Computed values

Task: estimate the HSE06 result for Zr$_2$TiCo$_2$Si$_3$ (space group #36) (biaxially strained by -1% in the (001) plane).
Answer: volume 14.4 Å³ per atom

Q: What does PBEsol give for KCd$_2$Hg$_2$Sb$_3$ (space group #166)?
A: The volume is 30.6 Å³ per atom.

Task: estimate the MACE-MPA-0 (machine-learned potential) result for Fe5Co3PtNi (space group P4mm) (remark: doubtful: it relaxed to a cell whose proportions differ from the given one's by over 8%).
Answer: volume 12.2 Å³ per atom

Task: estimate the PBEsol result for Ti$_2$Co$_3$NiAl$_{10}$ (space group #38) ([010] axis strained uniaxially by -1.6%).
Answer: volume 13.4 Å³ per atom

Task: estimate the r2SCAN result for CsHSe (space group #11).
Answer: volume 34.3 Å³ per atom

Task: estimate the HSE06 result for delta-tungsten monocarbide ([11$\bar{2}$0] axis strained uniaxially by +3%).
Answer: volume 10.5 Å³ per atom
In experiments on unstrained WC (P-6m2), the volume is 10.38 Å³/atom (300 K, diffraction).

Q: What does PBEsol give for Ta$_5$Al (space group #65) ([010] axis strained uniaxially by +0.75%)?
A: The volume is 17.4 Å³ per atom.

Task: estimate the PBEsol result for tungstic oxide (space group #113) ([001] axis strained uniaxially by -2.4%).
Answer: volume 13.9 Å³ per atom
Experimentally, unstrained WO3 (P21/c) has a volume of 13.24 Å³/atom (diffraction).

Task: estimate the MS1 result for ZrIr$_2$Si$_2$ (space group #139).
Answer: volume 15.3 Å³ per atom

Q: What does r2SCAN give for Cd4Hg2SeTe5 (space group Cm)?
A: The volume is 34.3 Å³ per atom.

Q: What does HSE06 give for Pb4CdS4Te (space group I4/m) (+1% uniaxial strain along [100])?
A: The volume is 27.3 Å³ per atom.

Task: estimate the PET-OMat-S (machine-learned potential) result for Co$_3$Rh$_5$ (space group #123).
Answer: volume 12.9 Å³ per atom